Task: estimate the r2SCAN+D3(BJ) result for VS2 (space group R3m) (-1.2% uniaxial strain along [1-100]).
Answer: net spin moment 0.32 μB per atom

Q: What does DFT-LDA give for L10 TiGa (space group P4/mmm, tetragonal)?
A: The electronic DOS in a window of about ±0.2 eV centered on the Fermi energy is 0.674 states/eV per atom and the average vF is 4.311 10⁵ m/s.

Task: estimate the GGA-PBEsol result for cubic Sc₄PS₃ (space group Pm3̄m, cubic).
Answer: formation energy -1.94 eV per atom

Q: What does GGA-PBEsol give for rhombohedral SrPdH₆ (space group R3̄m, rhombohedral) (uniaxially strained by -0.75% along [0001])?
A: The strain energy is 0.092 meV per atom and the longitudinal stress in uniaxial tension (+) or compression (−) is -0.398 GPa.

When ZnS (8-layer polytype, P63mc) is measured, the volume is 19.71 Å³/atom (diffraction).
Task: estimate the HSE result for tetragonal zinc monosulfide (space group P4₂/mnm, tetragonal).
Answer: mean atomic volume 21.0 Å^3/atom

Task: estimate the r²SCAN result for IrIn2 (space group I4/mcm).
Answer: elastic constant C33 172.9 GPa, elastic constant C44 48.10 GPa, Poisson's ratio (Voigt–Reuss–Hill average) 0.311, speed of sound (longitudinal, polycrystalline) 3.732 km s⁻¹, transverse elastic wave velocity in the polycrystal 1.953 km s⁻¹ and Debye temperature from elastic wave velocities 239.3 K

Task: estimate the r²SCAN result for monoclinic YScAg₄ (space group C2/m, monoclinic) (+1% equibiaxial strain in (010)) (remark: without LO-TO splitting).
Answer: highest optical phonon frequency at Γ 216 cm-1

Task: estimate the HSE06+D3(BJ) result for Hf2SnSTe4Se (space group P1).
Answer: calculated VBM–CBM gap 0.00 eV

Task: estimate the HSE result for tetragonal KLaZr₂O₆ (space group P4/mmm, tetragonal).
Answer: calculated minimum direct band gap 4.832 eV

Q: What does GGA-PBEsol give for chalcopyrite magnesium germanium diarsenide?
A: The mean atomic volume is 24.6 Å^3/atom.

Q: What does PET-MAD-S 1.6 (machine-learned potential) give for monoclinic ordered Cs₀.₄Li₀.₆At (space group C2/m, monoclinic) (+1.2% equibiaxial strain in (100)) (remark: doubtful: it relaxed to a cell whose proportions differ from the given one's by over 8%)?
A: The mean atomic volume is 45.0 Å^3/atom.

Q: What does GGA-PBEsol give for AuInSn2 (space group P4/mmm)?
A: The Hill-averaged shear modulus GH is 10.46 GPa, the E_Hill is 29.57 GPa, the elastic constant C11 is 71.87 GPa, the elastic constant C12 is 52.77 GPa, the elastic constant C13 is 50.31 GPa and the elastic constant C33 is 65.41 GPa.

Task: estimate the r²SCAN result for cubic ZrFeIrIn (space group F4̄3m, cubic) (at the lattice parameters of TiFeIrIn).
Answer: net spin moment 0.00 μB per atom

Task: estimate the HSE result for hexagonal Sc₃CuAl₃Si₂ (space group P6̄2m, hexagonal) (remark: doubtful: it includes the strain energy of another functional's geometry).
Answer: formation energy -0.67 eV per atom

Task: estimate the HSE result for cubic PdV (space group Pm3̄m, cubic) (remark: doubtful).
Answer: spin polarization ratio near the Fermi energy 42.52 %

Task: estimate the r2SCAN+D3(BJ) result for rhombohedral Sc₂In₂AlN₅ (space group R3m, rhombohedral).
Answer: electron effective mass m* 0.64 m_0